## defect chalcopyrite zinc indium selenide
PBE+D4 results
remark: without LO-TO splitting
highest Γ-point phonon frequency: 237 1/cm

## FeNiP [Pm], +2% biaxial strain in the (010) plane
PET-OMat-S (machine-learned potential) results
total energy per atom referenced to zero strain: 7.814 meV/atom
⟨σ_∥⟩ (tension positive): 5.292 GPa

## RbPbBr2I [P4/mmm]
GW (G0W0@PBE) results
calculated band gap: 2.32 eV

## rhombohedral Al₂NP [R3m, no. 160]
PBEsol results
atomic volume: 14.9 Å³/atom

## tetragonal Al₂BiScO₆ [I4̄2m, no. 121]
RPBE results
calculated minimum direct band gap: 2.824 eV

## pyrochlore lanthanum hafnate [Fd3̄m, no. 227]
r2SCAN0 results
calculated minimum direct band gap: 7.253 eV

## cubic lead scandium niobate [Fm3̄m, no. 225]
MACE-MPA-0 (machine-learned potential) results
formation enthalpy: -2.39 eV per atom

## Re4S3Te5 [P3m1]
rVV10 results
atomic volume: 22.6 Å³/atom

## cubic LiNaO [F4̄3m, no. 216]
PBEsol results
atomic volume: 11.6 Å³/atom

## cubic perovskite lead titanate, input space group Pmmm, No. 47
LDA results
remark: without LO-TO splitting
highest Γ-point phonon frequency: 509 1/cm
measured: PbTiO3 (tetragonal perovskite, P4mm): highest zone-centre phonon 626.8 cm⁻¹ (ceramic, 300 K, unpolarised Raman)

## monoclinic Pt₃CoGeSi₃ [Pm, no. 6]
LAK results
atomic volume: 14.8 Å³/atom

## cubic AlFeCo₂ [Fm3̄m, no. 225], uniaxial [001] strain of +1%
PBE+rVV10L results
magnetic moment per atom: 1.25 μB per atom
measured: unstrained AlFeCo2 (Fm-3m): saturation moment per atom 1.35 μB (polycrystal, 4.2 K, SQUID magnetometry)

## SiSn [P3m1], +2% biaxial strain in the (11-20) plane
PBEsol results
density of electronic states g(E) within roughly 0.2 eV on either side of the Fermi level: 0.189 states/eV per atom
total energy per atom referenced to zero strain: 7.178 meV/atom
⟨σ_∥⟩ (tension positive): 2.146 GPa

## hexagonal HfTa₃C₂ [P6₃/mmc, no. 194]
PBEsol results
atomic volume: 14.1 Å³/atom

## triclinic Cd₃SSeTe [P1, no. 1], 71% unlike-species pairs, Cm ordering
PBE results
a-axis length: 4.419 Å
cell parameter along the b axis: 6.234 Å
c-axis lattice parameter: 7.654 Å
density: 5.232 g/cm^3
mean nearest-neighbour (NN) spacing: 2.642 Å

## CuGa2SnN4 [P-6m2]
PET-MAD-S 1.6 (machine-learned potential) results
stiffness matrix element C44: 68.77 GPa

## tetragonal MgO (magnesium oxide) [P4₂/mnm, no. 136], lattice fixed to that of ZnO
PBEsol results
remark: without LO-TO splitting
highest Γ-point phonon frequency: 613 1/cm
measured: unstrained MgO (rocksalt, Fm-3m): highest zone-centre phonon 396 cm⁻¹ (single crystal, 300 K, infrared spectroscopic ellipsometry)

## cubic ZrC₁₂ [Fm3̄m, no. 225]
RPBE results
remark: doubtful: it includes the strain energy of another functional's geometry
formation enthalpy: 2.10 eV per atom

## orthorhombic Sn₃Zr₃N₈ [Imm2, no. 44]
PET-MAD-S 1.6 (machine-learned potential) results
atomic volume: 13.4 Å³/atom

## orthorhombic Li₂SiO₃ (lithium metasilicate) [Cmc2₁, no. 36], -2.4% biaxial (100) strain at constant perpendicular cell length
PBE results
CBM effective mass: 0.57 m₀

## hexagonal TaCo₆GeSi [P6̄, no. 174], ferromagnetic
LDA results
remark: doubtful: it includes the strain energy of another functional's geometry
formation enthalpy: -0.17 eV per atom

## tetragonal MgSnO₂ [P4mm, no. 99]
r2SCAN+D3(BJ) results
atomic volume: 17.3 Å³/atom

## WHfS2Se2 [P3m1]
rev-vdW-DF2 results
formation enthalpy: -0.94 eV per atom

## GaSc4N5 [R3m]
optB86b-vdW results
remark: doubtful
reciprocal of the direction-averaged inverse hole effective mass: 2.206 m₀

## G-phase Ni₁₆Mg₆Si₇
PBE results
atomic volume: 12.4 Å³/atom

## ScNbVMo [Pm], +1.5% uniaxial strain along [100]
PBE results
atomic volume: 17.1 Å³/atom

## α-quartz SiO2 [P3121], -0.75% biaxial strain in the (0001) plane
PBE+D3(BJ) results
remark: doubtful
reciprocal of the direction-averaged inverse hole effective mass: 3.247 m₀

## δ-hafnium nitride, +1.5% biaxial strain parallel to (001)
PBE results
density: 13.27 g/cm^3
mean nearest-neighbour (NN) spacing: 2.261 Å
minimum distance from N to its nearest neighbors: 2.261 Å
longest N bond length in the first coordination shell: 2.308 Å
perpendicular strain ε_⊥ along the (001) normal: -0.546 %
measured: unstrained HfN (NaCl type, Fm-3m): density 13.8 g/cm³ (X-ray density)

## AlB2-type titanium diboride
PBE results
density of electronic states g(E) within roughly 0.2 eV on either side of the Fermi level: 0.132 states/eV per atom
ω_p ∥ c: 3.364 eV
(ρλ)_avg over directions: 23.31 10⁻¹⁶ Ω m²
basal-plane ρλ: 21.28 10⁻¹⁶ Ω m²
ρ × λ parallel to the c axis: 28.81 10⁻¹⁶ Ω m²

## orthorhombic TaTiC₂ [Pmmn, no. 59], uniaxial [100] strain of +2.4%
MACE-MPA-0 (machine-learned potential) results
total energy per atom referenced to zero strain: 9.247 meV/atom
axial stress under uniaxial loading (tensile positive): 11.46 GPa

## rhombohedral HgCdCe₂O₆ [R32, no. 155], +2.4% biaxial strain parallel to (112̄0)
CHGNet 0.3.0+D3(BJ) (machine-learned potential) results
atomic volume: 15.7 Å³/atom

## cubic In₂PdLi [Fm3̄m, no. 225]
r2SCAN results
density of electronic states g(E) within roughly 0.2 eV on either side of the Fermi level: 0.250 states/eV per atom
average Fermi velocity: 11.12 10⁵ m/s